DFT results

Calculations on In₂HfBr₂I₄ (space group No. 12) (+3% equibiaxial strain in (100)) with HSE06 yield a lattice constant a of 13.43 Å, a lattice constant b of 8.397 Å, a lattice constant c of 8.400 Å, a density of 4.758 g/cm³, a mean distance to the nearest neighbour of 2.893 Å and a shortest distance from Hf to its first shell of neighbours of 2.552 Å.

Calculations on Ir₄CoAl₅ (space group No. 123) (+1.2% equibiaxial strain in (001)) with r²SCAN yield a lattice constant a of 3.005 Å, a lattice constant c of 14.65 Å, a density of 12.08 g/cm³, a mean distance to the nearest neighbour of 2.564 Å, a shortest distance from Ir to its first shell of neighbours of 2.586 Å and a longest distance from Ir to its first shell of neighbours of 3.005 Å.

With PBEsol, we obtain for KO₂Cl (space group No. 63) a lattice constant a of 6.074 Å, a lattice constant b of 6.346 Å, a lattice constant c of 7.368 Å, a density of 2.492 g/cm³ and a mean distance to the nearest neighbour of 1.880 Å. Measurements on it find a = 6.145, b = 6.38, c = 7.375 Å (293 K, diffraction, on the paper's own axes).

With r²SCAN, we obtain for CdSnAsSb (space group No. 9) (-2% axial strain in the [001] direction) a lattice constant a of 9.007 Å, a lattice constant b of 9.071 Å, a lattice constant c of 7.488 Å, a density of 5.678 g/cm³, a mean distance to the nearest neighbour of 2.679 Å and a shortest distance from As to its first shell of neighbours of 2.625 Å.